Calculated properties

r2SCAN+rVV10 predicts that wurtzite HgSe has a shear modulus of elasticity of 12.2 GPa, a tensile modulus of 34.0 GPa, a transverse contraction ratio of 0.39, a calculated density of 8.00 g/cc, a bulk modulus −V(∂P/∂V) of 53.0 GPa and a Ranganathan–Ostoja-Starzewski anisotropy index of 0.37. As measured, HgSe (F-43m) has a shear modulus of 14.8 GPa (isotropic average of measured elastic constants), a Poisson's ratio of 0.361 (isotropic average of measured elastic constants) and a bulk modulus of 50 GPa. As measured, HgSe (sphalerite, F-43m) has a density of 8.25 g/cm³.
DFT-r2SCAN gives Pt3Ge2 (Cmcm) a shear modulus of elasticity of 53.4 GPa, a tensile modulus of 146 GPa, a transverse contraction ratio of 0.37, a calculated density of 15 g/cc, a bulk modulus −V(∂P/∂V) of 180 GPa and a Ranganathan–Ostoja-Starzewski anisotropy index of 0.47.
r2SCAN+rVV10 gives CdSbP (C2) a shear modulus of elasticity of 21.5 GPa, a tensile modulus of 55.1 GPa, a transverse contraction ratio of 0.28, a calculated density of 5.59 g/cc, a bulk modulus −V(∂P/∂V) of 40.6 GPa and a Ranganathan–Ostoja-Starzewski anisotropy index of 3.0.
DFT-r2SCAN predicts that Ga₂CuMg₃Y₃ (P6̄2m) has a shear modulus of elasticity of 44.1 GPa, a tensile modulus of 108 GPa, a transverse contraction ratio of 0.22, a calculated density of 4.54 g/cc, a bulk modulus −V(∂P/∂V) of 65.0 GPa and a Ranganathan–Ostoja-Starzewski anisotropy index of 0.68.
DFT-r2SCAN predicts that V4Rh5Pt4 (I4/m) has a shear modulus of elasticity of 115 GPa, a tensile modulus of 300 GPa, a transverse contraction ratio of 0.30, a calculated density of 13.7 g/cc, a bulk modulus −V(∂P/∂V) of 253 GPa and a Ranganathan–Ostoja-Starzewski anisotropy index of 0.59.
DFT-r2SCAN predicts that Al₃Nb₁₂Ti (Pmmm) has a shear modulus of elasticity of 52.2 GPa, a tensile modulus of 142 GPa, a transverse contraction ratio of 0.36, a calculated density of 7.36 g/cc, a bulk modulus −V(∂P/∂V) of 166 GPa and a Ranganathan–Ostoja-Starzewski anisotropy index of 0.36.
DFT-r2SCAN predicts that PtPdCaSi₂ (I4̄m2) has a shear modulus of elasticity of 43.8 GPa, a tensile modulus of 117 GPa, a transverse contraction ratio of 0.34, a calculated density of 7.61 g/cc, a bulk modulus −V(∂P/∂V) of 121 GPa and a Ranganathan–Ostoja-Starzewski anisotropy index of 1.4.
DFT-r2SCAN gives Ti2RuZn (P4/mmm) a shear modulus of elasticity of 85.6 GPa, a tensile modulus of 220 GPa, a transverse contraction ratio of 0.28, a calculated density of 7.34 g/cc, a bulk modulus −V(∂P/∂V) of 166 GPa and a Ranganathan–Ostoja-Starzewski anisotropy index of 0.31.